Calculated properties

barium zirconium molybdenum oxide (Ba2ZrMoO6) (Fm-3m, no. 225), uniaxially strained by -3.6% along [111] by SevenNet-l3i5 (machine-learned potential) → volume per atom 15 Å3/atom
cobalt nickel fluoride (CoNiF4) (Cmmm, no. 65), +1.2% shear, axes [001] and [010] by optB88-vdW → net spin moment 0.2 μB per atom
indium aluminum arsenide (In2AlAs3) (I-4m2, no. 119) by GW (G0W0@PBE) → computed band gap E_g 0.9 eV
lanthanum yttrium aluminum oxide (La2YAlO6) (P-6m2, no. 187) by HSE06@PBE → computed band gap E_g 5.0 eV
cadmium sulfide (CdS) (P63mc, no. 186), (10-10) plane strained biaxially by +0.5% by PET-MAD-S 1.6+D3(BJ) (machine-learned potential) → volume per atom 25 Å3/atom; vs experiment: unstrained CdS (F-43m): volume 24.81 Å³/atom (diffraction)
Y3Sc3InN7 (R3m), -0.75% biaxial strain in the (0001) plane by GGA-PBEsol → lattice parameter a 3.288 Å, cell parameter along the c axis 56.34 Å, density ρ 5.804 g/cm^3, mean nearest-neighbour (NN) spacing 2.314 Å, smallest first-neighbour distance of indium 2.325 Å, distance from In to its farthest first-shell neighbor 2.327 Å
tantalum molybdenum silicide (Ta2MoSi6) (C222, no. 21) by GGA-PBE → formation energy per atom -0.5 eV atom⁻¹
B4Al2P5As (Pmm2, no. 25) by GGA-PBEsol → bulk elastic modulus 126 GPa
Cd2Zn2Se2TeS (P3m1), on the lattice of Hg2Zn2Se2TeS by GGA-PBEsol → mean nearest-neighbour (NN) spacing 2.497 Å, average nearest-neighbor distance at the 4-coordinate Cd site 2.636 Å
Zn2SSe (R3m), at 3 GPa by GGA-PBEsol → volume per atom 20 Å3/atom
Al2NP (R3m, no. 160) by GGA-PBE → volume per atom 15 Å3/atom
BaCoGe2O6 (C2/c, no. 15) by PBE+U → volume per atom 14 Å3/atom
ordered WS0.5Se1.5 (Pmn21, no. 31) by r²SCAN+D3(BJ) → lattice parameter a 3.266 Å, b lattice parameter 12.96 Å, cell parameter along the c axis 5.650 Å, density ρ 8.841 g/cm^3, mean nearest-neighbour (NN) spacing 2.487 Å
α-NiS (P63/mmc) by r²SCAN → density ρ 5.729 g/cm^3, mean nearest-neighbour (NN) spacing 2.363 Å, lattice parameter a 3.413 Å, cell parameter along the c axis 5.216 Å, average nearest-neighbor distance at the 6-coordinate S site 2.363 Å; vs experiment: density 5.5 g/cm³ (NiAs type), a = 9.616 Å (hexagonal)
tantalum carbide (Ta4C5) (I4/m, no. 87) by LDA (remark: doubtful: it includes the strain energy of another functional's geometry) → formation energy per atom -0.2 eV atom⁻¹
KLaCo2O6 (P4/mmm) by GGA-PBEsol → net spin moment 0.5 μB per atom
perovskite BaZrS3, (100) plane strained biaxially by +2% by r²SCAN (remark: doubtful) → average high-frequency dielectric constant 6.619, orientationally averaged refractive index in the long-wavelength limit 2.573
magnesium titanium oxide (MgTiO3) (C2/c, no. 15) by MACE-MPA-0 (machine-learned potential) → arithmetic mean of the Voigt and Reuss shear moduli 40.56 GPa, Young's modulus (Voigt–Reuss–Hill average) 106.7 GPa, ν_VRH 0.315, polycrystalline longitudinal elastic wave velocity v_l 6.974 km/s, transverse acoustic velocity v_T in polycrystalline form 3.623 km/s, θ_D from elastic constants 514.5 K; vs experiment: MgTiO3 (R-3): Debye temperature 687 K (from elastic constants, from the density and sound velocities measured by Liebermann); MgTiO3 (ilmenite structure, R-3): longitudinal speed of sound 8.38 km/s (polycrystal), transverse speed of sound 4.49 km/s (polycrystal)
Cu2CdSnO4 (C2/m), +2% biaxial strain in the (001) plane, other dimensions held by PET-MAD-S 1.6 (machine-learned potential) → E(ε) − E(0) 11.27 meV per atom, average in-plane normal stress (+ tensile, − compressive) 6.177 GPa
SnSi5Ge6 (Pm, no. 6), uniaxially strained by +0.8% along [100] by r²SCAN → lattice parameter a 6.963 Å, b lattice parameter 3.977 Å, cell parameter along the c axis 9.756 Å, density ρ 4.271 g/cm^3, mean nearest-neighbour (NN) spacing 2.413 Å, smallest first-neighbour distance of silicon 2.369 Å
Mg3Sb2 (P-3m1) by PBE+D3 (remark: without LO-TO splitting) → ω_max(Γ) 252 cm^-1
calcium indium oxide (Ca2In2O5) (I4/mmm, no. 139) by GGA-PBE (remark: doubtful: it includes the strain energy of another functional's geometry) → formation energy per atom -1.7 eV atom⁻¹
titanium molybdenum selenide (TiMoSe4) (Pmma, no. 51), at p = 2 GPa by PBE+D3(BJ) → volume per atom 19 Å3/atom
ScGaAl2N4 (P-42m), +0.75% shear strain between [001] and [100] by LDA → electron effective mass 0.90 m0